orthorhombic Al2Ga4Cr6Y (Immm) was studied in PBE, where its net magnetic moment equals 0.00 μB/atom.
tetragonal gallium bismide (GaBi) (P4/mmm) was studied in PBE, where its elastic constant C13 equals 40.47 GPa, its elastic constant C33 equals 39.55 GPa, its elastic constant C44 equals 10.03 GPa, its Poisson's ratio (Hill average) equals 0.408, its longitudinal speed of sound in a polycrystal equals 2.469 km/s and its transverse speed of sound in a polycrystal equals 0.975 km/s.
In experiments on unstrained BaHfSi3O9 (P-6c2), the volume is 14.20 Å³/atom (diffraction). Within PET-MAD-S 1.6 (machine-learned potential), BaHfSi3O9 (P-6c2) (+1.6% biaxial strain in the (0001) plane) is found to have a volume of 14.5 Å³/atom.
tetragonal GaBAs2 (P-4m2) (at the lattice parameters of AlBAs2) was studied in PBE, where its elastic constant C33 equals 168.0 GPa, its elastic constant C44 equals 75.48 GPa, its Poisson's ratio (Hill average) equals 0.201, its longitudinal speed of sound in a polycrystal equals 5.758 km/s, its transverse speed of sound in a polycrystal equals 3.523 km/s and its elastic Debye temperature equals 437.6 K.
Within PBE+D3, Cu2AlGaO4 (P-31m) is found to have a mean electron effective mass of 0.57 m_e.
rhombohedral Hg2Cd3S3Se2 (R3m) (biaxial ε∥ = -1.5%, (0001) plane) was studied in Stillinger-Weber (force field) (remark: without LO-TO splitting), where its highest zone-center phonon frequency equals 374 cm-1.
orthorhombic VBaO2S (Pmm2) (uniaxial strain ∥ [010]: +2.25%) was studied in PBE, where its net magnetic moment equals 0.20 μB/atom.
SiWO5 (I4mm) was studied in CHGNet 0.3.0 (machine-learned potential), where its volume equals 15.1 Å³/atom.